Formula	Space group	Case	Theory	Remark	Result	measured
GaS	Fm-3m	-	vdW-DF-cx	-	average volume per atom 17.6 Å3/atom	GaS (P63/mmc): volume = 21.57 Å³/atom (diffraction)
CuZr	Pm-3m	-	EAM (force field)	-	average volume per atom 16.7 Å3/atom	-
LaH$_{2}$F	P6/mmm	-2% strain applied along the [11$\bar{2}$0] axis	SevenNet-l3i5+D3(BJ) (machine-learned potential)	-	average volume per atom 16.3 Å3/atom	-
Ti$_{2}$TaNbCo$_{8}$	R3m	at 7.5 gigapascals	DFT-PBEsol	-	unit-cell edge length a 4.631 angstrom; cell parameter along the c axis 22.68 angstrom; density 9.949 g/cm³; mean nearest-neighbor separation 2.419 angstrom; smallest first-neighbour distance of cobalt 2.297 angstrom; maximum distance from Co to its first-shell neighbors 2.789 angstrom	-
Cs$_{6}$AuCuO$_{2}$	P$\bar{6}$m2	(0001) plane strained biaxially by +0.5%	MACE-MPA-0 (machine-learned potential)	-	elastic strain energy 0.155 meV atom⁻¹; mean biaxial stress (tension positive) 0.128 GPa	-
GaAl$_{3}$O$_{6}$	R3	(0001) plane strained biaxially by +1.2%	DFT-r2SCAN	-	conduction-band effective mass 0.38 m_0	-
GeSiO$_{4}$	P2$_{1}$/c	-0.5% strain applied along the [010] axis	PET-OMAD-S (machine-learned potential)	-	elastic strain energy 0.155 meV atom⁻¹; uniaxial stress (+ tensile, − compressive) -1.199 GPa	-
BaZrNi$_{8}$Sn$_{2}$	Cmmm	-1.5% strain applied along the [100] axis	DFT-PBE	-	maximum distance from Zr to its first-shell neighbors 3.292 angstrom; mean lateral strain ε$_{lat}$ 0.497 %	-
SbB3N4	Imm2	-	GFN1-xTB (tight binding)	-	lowest optical phonon frequency at Γ (imaginary shown as negative) -130.6 cm-1	-
Ir$_{4}$GeSi	P$\bar{6}$m2	-	MACE-MPA-0 (machine-learned potential)	without LO-TO splitting	maximum zone-center phonon frequency (no LO-TO splitting) 281 cm-1	-
Li$_{2}$Ga$_{2}$SiGe$_{3}$O$_{12}$	P1	-	MACE-MPA-0 (machine-learned potential)	-	lowest optical phonon frequency at Γ (imaginary shown as negative) 68.59 cm-1	-
Ga$_{4}$N$_{2}$PAs	I$\bar{4}$2m	(110) plane strained biaxially by +3%	DFT-r2SCAN	-	unit-cell edge length a 5.089 angstrom; cell parameter along the c axis 10.33 angstrom; density 5.129 g/cm³; mean nearest-neighbor separation 2.146 angstrom; smallest first-neighbour distance of nitrogen 2.061 angstrom; maximum distance from N to its first-shell neighbors 2.116 angstrom	-
CdZn$_{5}$S$_{4}$Se$_{2}$	P3m1	uniaxial [1$\bar{1}$00] strain of +1.6%, laterally clamped	HSE06@PBE	-	theoretical E$_{g}$ (direct) 2.194 eV	-
wurtzite aluminium phosphide	P6$_{3}$mc	-	DFT-r2SCAN	-	theoretical E$_{g}$ (direct) 2.816 eV	AlP (zincblende, F-43m): smallest direct gap = 3.63 eV (4 K, optical)
Al4C2Ge	R3m	-	DFT-PBE	-	density 3.325 g/cm³; mean nearest-neighbor separation 2.138 angstrom; unit-cell edge length a 3.230 angstrom; cell parameter along the c axis 33.92 angstrom; average nearest-neighbor distance at the 4-coordinate Ge site 2.885 angstrom	-
BaCaTi$_{2}$O$_{6}$	P4/mmm	(001) plane strained biaxially by +1.5%	DFT-PBEsol	-	theoretical E$_{g}$ (direct) 2.010 eV	-
disodium oxide	Pnma	-	DFT-PBE	-	theoretical E$_{g}$ (direct) 1.783 eV	-
WMoTe4	P-3m1	+0.8% biaxial strain in the (0001) plane	DFT (LDA)	-	conduction-band effective mass 0.52 m_0	-
rock salt sodium fluoride	Fm$\bar{3}$m	at 4 gigapascals	GW (G0W0@PBE)	-	theoretical E$_{gap}$ 11.38 eV	NaF (Fm-3m) at ambient pressure: band gap = 11.5 eV (approximate value)
lead monoxide	-	ultrathin sheet, strained +1.5% along both in-plane axes	TPSS	-	elastic strain energy 2.726 meV atom⁻¹; avg. in-plane σ$_{2D}$ (tension > 0) 0.799 N/m	-
Cu4In7Sn	P-43m	-	MACE-MPA-0 (machine-learned potential)	-	Hill-averaged shear modulus G$_{H}$ 19.61 GPa; aggregate Young's modulus Y (VRH) 52.62 GPa; C$_{11}$ 84.38 GPa; C$_{12}$ 40.73 GPa; C$_{44}$ 18.26 GPa	-
MnFePt$_{3}$Ni$_{3}$	Pmm2	-	DFT-PBEsol	-	average volume per atom 12.7 Å3/atom	-
Al2TaVO8	P2	-	PET-OMAD-S (machine-learned potential)	-	average volume per atom 9.6 Å3/atom	-
In$_{3}$Al$_{3}$PAs$_{5}$	P3m1	(0001) plane strained biaxially by +1.5%	HSE06@PBE	-	theoretical E$_{g}$ (direct) 1.310 eV	-
Co3ZnF8	P2/m	+3% uniaxial strain along [010], other dimensions held	DFT-PBEsol	-	largest atomic spin magnetic moment 2.632 μB	-
In$_{2}$GaAlO$_{4}$	P312	-	DFT-PBE	-	energy per atom referenced to the P$\bar{3}$m1 atomic arrangement -3.683 meV atom⁻¹	-
ZnI$_{2}$O$_{6}$	P2$_{1}$	(001) plane strained biaxially by -0.75%	PBE0@PBE	-	theoretical E$_{g}$ (direct) 5.601 eV	-
HfTi$_{3}$Si$_{8}$	C222	(001) plane strained biaxially by +1%	DFT (LDA)	-	electronic density of states near the Fermi level (within about 0.4 eV) 0.353 states/eV per atom	-
AgH$_{4}$GaO$_{4}$	P2/m	at 1 gigapascals	PBE+D3(BJ)	-	maximum distance from O to its first-shell neighbors 0.979 angstrom; relative change in volume ΔV/V$_{0}$ -2.626 %	-
CuSb$_{2}$GaTe$_{5}$	P3m1	+3.6% biaxial strain in (0001), no Poisson relaxation	PBE+D3(BJ)	doubtful	elastic strain energy 21.86 meV atom⁻¹	-
Mg$_{2}$STe	P3m1	+2% biaxial strain in (0001), no Poisson relaxation	DFT-PBEsol	without LO-TO splitting	maximum zone-center phonon frequency (no LO-TO splitting) 348 cm-1	-
boron nitride	P$\bar{6}$m2	(0001) plane strained biaxially by -1%	GFN1-xTB (tight binding)	without LO-TO splitting	maximum zone-center phonon frequency (no LO-TO splitting) 1316 cm-1	unstrained BN (hexagonal, AA' stacking, P63/mmc): highest zone-centre phonon = 1366 cm⁻¹ (Raman spectroscopy)